ordered BaAl2Si1.5Sn0.5 (P-4m2, tetragonal) | PET-MAD-S 1.6 (machine-learned potential) | minimum optical phonon frequency ω_min at the Γ point (imaginary modes negative): 65.19 cm^-1
MgTi2W (P4/mmm, tetragonal) | HSE06 | bulk modulus B: 104 GPa
In3Te2W (I4/mmm, tetragonal) | LDA | N(E) within ~0.2 eV of EF: 0.838 states/eV per atom
Cr4N (Cmmm), at 7.5 GPa | MACE-MPA-0 (machine-learned potential) | atomic volume: 10 Å3/atom
rhombohedral KNbO3 (R3m), +1% uniaxial strain along [1-100] | PET-OMAD-S+D3(BJ) (machine-learned potential) (remark: doubtful: the cells may differ in a second way, such as a distortion that only some of them made, so their differences needn't come from the stated change; without LO-TO splitting) | highest-frequency Γ mode without LO–TO splitting: 563 cm^-1; vs observed: unstrained KNbO3 (R3m): highest zone-centre phonon 600 cm⁻¹ (A1(TO) frequency)
bismuth triselenide (Bi2Se3) (P21/m, monoclinic) | r2SCAN | distance from bismuth to the closest atom in its first coordination shell: 2.840 Å | distance from bismuth to the furthest atom in its first coordination sphere: 3.098 Å
AsBaBiO6Sr (R3, rhombohedral) | TASK | CBM effective mass: 0.35 m_0
BaLu3 (P4/mmm, tetragonal) | PBEsol | bulk modulus B: 30 GPa
CrRh2 (Cmcm, orthorhombic) | HSE06 | calculated energy band gap: 0.0 eV
Ag3Ga2 (P-3m1, trigonal) | AM05 | N(E) within ~0.2 eV of EF: 0.254 states/eV per atom
Ag2CaSe2 (P-3m1, trigonal) | PET-OMAD-S+D3(BJ) (machine-learned potential) | C44: 25.62 GPa | Voigt-Reuss-Hill Poisson ratio ν_VRH: 0.344 | aggregate compressional wave velocity VP: 3.861 km/s | shear sound speed (polycrystalline): 1.882 km/s | Debye temperature from elastic constants: 227.8 K
KTlI2 (R3m) | HSE06 | calculated energy band gap: 3.6 eV
MgPt2Zn2Ga2 (R-3m) | HSE12s | N(E) within ~0.2 eV of EF: 0.197 states/eV per atom
Sc3TiIn4 (I4/mmm) | SevenNet-l3i5 (machine-learned potential) | atomic volume: 22 Å3/atom
AlBGa3P5 (R3m, rhombohedral) | HISS | calculated smallest valence-to-conduction band gap at the same k-point: 1.979 eV
N2NbV (Pmm2, orthorhombic) | WC | N(E) within ~0.2 eV of EF: 0.138 states/eV per atom
CaMg2Cd3 (P4/mmm) | MACE-MPA-0 (machine-learned potential) | bulk modulus B: 33 GPa
BZO (BaZrO3) (I4/mcm, tetragonal), (001) in-plane biaxial strain of -1.5% | r2SCAN | static dielectric constant: 43; vs observed: unstrained BaZrO3 (perovskite, Pm-3m): static permittivity 43 (298 K)
MoNbSeTe3 (P3m1, trigonal), (0001) in-plane biaxial strain of -1.5% | r²SCAN+rVV10 | minimum optical phonon frequency ω_min at the Γ point (imaginary modes negative): 22.36 cm^-1
ordered W1.5Mo0.5Ru (Cmmm, orthorhombic) | PET-OMAD-S (machine-learned potential) | atomic volume: 15 Å3/atom
BeS3Zn2 (Imm2, orthorhombic), under 3 GPa | DD-PBE0 | calculated energy band gap: 4.3 eV
NiPt4 (C2/m, monoclinic) | PBEsol | N(E) within ~0.4 eV of EF: 1.455 states/eV per atom | spin polarization near EF: -19.68 % | maximum phonon frequency at Γ (simulation cell): 258.9 cm^-1 | maximum site-projected spin moment: 0.791 μ_B
RuSc2Sn (P4/mmm, tetragonal) | PBEsol | bulk modulus B: 92 GPa
MgHgSn2AsP3 (P1) | r2SCAN | mass density: 5.055 g/cm3 | average nearest-neighbor distance: 2.543 Å | a-axis lattice constant: 5.939 Å | length of lattice vector b: 5.981 Å | unit cell dimension c: 7.179 Å | average bond length from As to its 4 closest atoms: 2.625 Å